First-principles data

Q: What does r2SCAN+rVV10 give for HgAl2Te4 [No. 11]?
A: The calculated Eg is 1.63 eV.

Task: estimate the r2SCAN+D4 result for PTeO4F [No. 2].
Answer: formation energy -1.96 eV per atom

Q: What does DFT (r2SCAN) give for Bi2Si2O7 [P-1] (no spin)?
A: The average volume per atom is 13.6 Å³/atom.

Q: What does r2SCAN+U give for LiNiFe4O8 [No. 160]?
A: The average volume per atom is 10.2 Å³/atom.

Q: What does hybrid DFT (HSE06) give for Cu2MgS2 [No. 164]?
A: The calculated smallest direct band-gap energy Eg,dir is 2.28 eV.

Q: What does hybrid DFT (HSE06) give for Cs2MnGeF6 [No. 38]?
A: The calculated Eg is 5.06 eV.

Q: What does DFT (r2SCAN) give for Sr3Cr3N8 [P-3m1]?
A: The formation energy is -0.66 eV per atom.

Task: estimate the DFT-PBEsol result for ThFe2B2 [No. 139].
Answer: formation energy -0.46 eV per atom

Task: estimate the DFT (r2SCAN) result for Rb3Na2Lu5O10 [P-1].
Answer: net magnetization 0.00 μB/atom

Task: estimate the DFT (r2SCAN) result for PbBiO4 [P312].
Answer: net magnetization 0.00 μB/atom

Q: What does r2SCAN+U give for Fe5(OH)2F8 [No. 8]?
A: The average volume per atom is 11.2 Å³/atom.

Q: What does r2SCAN+rVV10 give for LaAgCdCl6 [No. 147]?
A: The calculated Eg is 2.94 eV.

Task: estimate the DFT-PBE result for U2CN [No. 141].
Answer: net magnetization 0.00 μB/atom

Task: estimate the r2SCAN+D4 result for 1T-hafnium ditelluride [No. 164].
Answer: net magnetization 0.00 μB/atom

Q: What does r2SCAN+rVV10 give for thallium hexafluorophosphate [No. 166]?
A: The average volume per atom is 14.1 Å³/atom.
Measurements on TlPF6 (Pa-3) find a volume of 15.64 Å³/atom (diffraction).

Task: estimate the hybrid DFT (HSE06) result for Cs4Zn2TeS3 [No. 8].
Answer: calculated smallest direct band-gap energy Eg,dir 3.51 eV